formula	space group	system	functional	result	observed
trigonal NiHg$_{2}$Ag$_{2}$F$_{18}$	P$\bar{3}$	-	r²SCAN+rVV10	formation energy -1.2 eV per atom	-
triclinic Mo$_{5}$AgBa$_{4}$O$_{20}$	P$\bar{1}$	-	r²SCAN+U	bulk modulus 47 GPa	-
Cs<sub>6</sub>ZnSb<sub>2</sub>Te	#166	-	r²SCAN+rVV10	density 3.83 g/cm³; energy above competing phases 8 meV/atom; cohesive energy 2.22 eV/atom	-
Al2O2(CN2)	Cmc21	-	HSE	calculated band gap 5.0 eV	-
Mg24HgZn7O32	P4/mmm	-	HSE	calculated band gap 2.6 eV	-
tetragonal Ga$_{6}$Mg$_{3}$As$_{8}$	P$\bar{4}$2m	$\mathrm{H_{i}}$	r²SCAN	binding energy of one added H atom -1.29 eV; volume that one added H atom takes up 12.0 Å³; change of the cell's net moment with one H atom added 0.00 μB	-
orthorhombic Ti$_{6}$SiN$_{4}$	Cmcm	-	r²SCAN	net magnetic moment 0.0 μB per atom	-
trigonal Bi$_{2}$Gd$_{8}$O$_{15}$	P$\bar{3}$m1	-	r²SCAN	bulk modulus 140 GPa	-
PdHg2	Cmmm	(010) surface	r²SCAN+rVV10	surface energy 0.7 J/m²	-
tetragonal ordered Ba$_{0.5}$Ca$_{1.5}$La$_{3}$Sc$_{2}$Mg$_{3}$Ge$_{5}$H$_{3}$	P4mm	-	r²SCAN	formation energy -0.8 eV per atom	-
monoclinic HfMgAg$_{2}$O$_{4}$	C2/c	-	r²SCAN	formation energy -2.2 eV per atom	-
triclinic Sn$_{23}$Sr$_{7}$Sb$_{2}$O$_{32}$	P1	(2$\bar{1}$0) slab	r²SCAN	surface energy 0.4 J/m²	-
cubic ordered CsIn$_{0.5}$Al$_{0.5}$F$_{3}$	Fm$\bar{3}$m	-	HSE	calculated least direct gap 5.69 eV; calculated band gap with spin-orbit coupling 5.31 eV	-
cubic Zr$_{3}$CaN$_{4}$	Pm$\bar{3}$m	-	r²SCAN	density 6.19 g/cm³; energy above competing phases 63 meV/atom; cohesive energy 6.59 eV/atom; states at Fermi level 0.20 per eV per atom	-
orthorhombic Ga$_{6}$Hg$_{3}$Pd$_{2}$Ir$_{4}$Ru	Pmmm	-	r²SCAN	volume 16 Å³ per atom	-
tetragonal Fe$_{3}$Y$_{2}$Si$_{5}$	P4/mnc	-	r²SCAN	density 5.52 g/cm³; energy above competing phases 6 meV/atom; cohesive energy 5.11 eV/atom; states at Fermi level 0.26 per eV per atom	-
orthorhombic ZnBa$_{3}$O$_{4}$	Pmc2$_{1}$	(001) slab	r²SCAN	surface energy 0.6 J/m²	-
SbTe3	P-3m1	(02-21) surface	r²SCAN+rVV10	surface energy 0.2 J/m²	-
orthorhombic Ba$_{3}$GeO	Imma	-	r²SCAN+rVV10	volume 30 Å³ per atom	-
monoclinic HfCu$_{2}$I$_{6}$	Pc	-	r²SCAN+rVV10	net magnetic moment 0.0 μB per atom	-
Rb4Sr2ZrNbO7N	Pc	site: Sr1	PBEsol ΔSCF, scaled to measurement	estimated energy of Ce³⁺'s lowest 4f-5d absorption 2.26 eV	-
cubic GaSc$_{3}$Bi$_{4}$Ba$_{8}$O$_{24}$	Pm$\bar{3}$m	-	r²SCAN	density 7.21 g/cm³; energy above competing phases 2 meV/atom; cohesive energy 5.26 eV/atom	-
monoclinic Al$_{2}$OsFeTa$_{2}$	C2/m	-	r²SCAN, from the Fermi surface	mean plasma frequency 3.77 eV	-
CaCu9In2	P4/mbm	(101) surface	r²SCAN	work function 4.1 eV	-
CdGa2SiP4	Pmn21	-	HSE	calculated band gap 2.2 eV	-
rhombohedral ordered WTe$_{0.25}$S$_{1.75}$	R3m	-	r²SCAN+D4	bulk modulus 50 GPa	-
Na6HgTe3	P4/nmm	-	r²SCAN+rVV10	volume 30 Å³ per atom	-
Ba23HgSb8(BO3)8	P3m1	-	DD-RSH-CAM with spin-orbit coupling	calculated band gap 1.8 eV	-
monoclinic HfTh$_{2}$Sc$_{15}$Ca$_{6}$O$_{32}$	Pm	-	r²SCAN	density 5.12 g/cm³; energy above competing phases 90 meV/atom; cohesive energy 6.83 eV/atom; states at Fermi level 0.22 per eV per atom	-
VNi20Al2B6	F-43m	-	r²SCAN	volume 10 Å³ per atom	-
rhombohedral ordered Ga$_{0.5}$Al$_{1.5}$O$_{3}$	R$\bar{3}$	-	HSE	calculated band gap 6.9 eV	Ga0.5Al1.5O3 (alloy, R-3c): band gap 7.88 eV (film, XPS energy-loss onset)
orthorhombic GaNbGe	Fdd2	(113) slab, slab: large	BEEF-vdW, on RPBE's structures	adsorption energy of H by BEEF-vdW -0.40 eV; adsorption energy of N by BEEF-vdW -1.31 eV; adsorption energy of H less that of N by BEEF-vdW 0.91 eV	-